First-principles data

Calculations on the (110) surface of BaCaCdAs2 (space group Cmc21) (8.6 Å film) with HISS yield an electron affinity (EA) of 1.98 eV.
Calculations on Sn2F3Cl (space group P213) with RS-DDH yield a computed largest gap near EF of 5.453 eV and a computed highest occupied to lowest unoccupied eigenvalue gap of 5.453 eV.
Calculations on a Mn(Ta) center in tetragonal TaP (space group I41md) (1 of 18 replaced) with PBEsol (remark: doubtful: the moment doesn't fit the electron count, so bands are partly filled on this k-mesh) yield a M_tot per cell of 1.32 Bohr magnetons and a largest single-site spin moment (m_max) of 1.345 Bohr magnetons.
Calculations on a Vac(Ir)× center (site 1 of 2) in orthorhombic Ir2Nb3Ti3 (space group Pmm2) (32-atom host supercell) with r2SCAN yield an avg. 1NN radial relaxation around the defect (+ outward, − inward) of 0.054 angstrom and a largest displacement magnitude among host-lattice atoms of 0.074 angstrom.
Calculations on orthorhombic Al2Ni2CoTi (space group Cmmm) with r2SCAN yield a formation enthalpy of -0.56 eV per atom.
With HLE17, we obtain for monoclinic PbCaSrBaSe4 (space group P2/m) (remark: doubtful) a hole conductivity effective mass (directional harmonic mean) of 0.649 mₑ.
Experimentally, undoped InSe (γ, R3m) has a band gap of 1.25 eV (single crystal, 298 K, PL peak energy, exfoliated multilayer flake about 20 nm thick, photoluminescence). Calculations on Pd substituting for In (site 2 of 2) in γ-InSe (space group R3m) (1 in 14) with HSE06+D3(BJ) yield a computed largest gap near EF of 0.490 eV, a computed highest occupied to lowest unoccupied eigenvalue gap of 0.000 eV, a M_tot per cell of 1 Bohr magnetons and a largest single-site spin moment (m_max) of 0.387 Bohr magnetons.
Calculations on a P(S) center (site 3 of 5) in monoclinic Cd3Mg3S5Te (space group Cm) (1 of 15 replaced) with PBEsol yield a substitution energy E_sub of 2.28 eV.
With WC, we obtain for a (001)-oriented bct Sn surface (space group I4/mmm) (11.8 Å thick layer) (remark: doubtful) a DOS near EF (about ±0.2 eV) of 0.618 states/eV per atom.
With BEEF-vdW, we obtain for a vanadium-on-molybdenum substitution (site 3 of 4) in triclinic Mo4TaSe10 (space group P1) (1 of 8 replaced) a DOS near EF (about ±0.4 eV) of 0.390 states/eV per atom, a DOS spin polarization near EF of -1.50 %, a M_tot per cell of 1.01 Bohr magnetons and a largest single-site spin moment (m_max) of 0.617 Bohr magnetons.
With vdW-DF-C09, we obtain for Ga substituting for Zn in LaZnC (space group C2/m) (1 in 8) (remark: doubtful: it includes the strain energy of another functional's geometry) a substitution energy E_sub of -0.76 eV.
As measured, SnO2 (Pbcn) has a band gap of 3.74 eV (film, optical transmission). Calculations on a (110)-oriented alpha-PbO2-type SnO2 surface (space group Pbcn) (7.3 Å thick layer) with HSE06 yield a computed energy band gap of 3.14 eV.
With HSE06, we obtain for the (110) surface of CaLaNiCu (space group Amm2) (5.7 Å film) a DOS near EF (about ±0.2 eV) of 0.552 states/eV per atom.
Calculations on a C(i)× center in cubic W5Nb11 (space group Pm-3m) (32-site supercell, μ_W at the W-rich limit) with optB88-vdW (remark: doubtful: it includes the strain energy of another functional's geometry) yield a formation energy E_f of -0.40 eV.
With N12, we obtain for a Zr(Ta) center (site 2 of 2) in monoclinic V2Ta2SrO11 (space group Cm) (1 of 4 replaced) (remark: doubtful: it includes the strain energy of another functional's geometry) a substitution energy E_sub of 1.14 eV.
Calculations on a Vac(Pd)× center (site 5 of 5) in tetragonal Pd14MnMg (space group P4/mmm) (32-atom host supercell, chemical potentials taken from the elemental phases) with r²SCAN+rVV10 (remark: doubtful: it includes the strain energy of another functional's geometry) yield a formation energy E_f of 1.62 eV.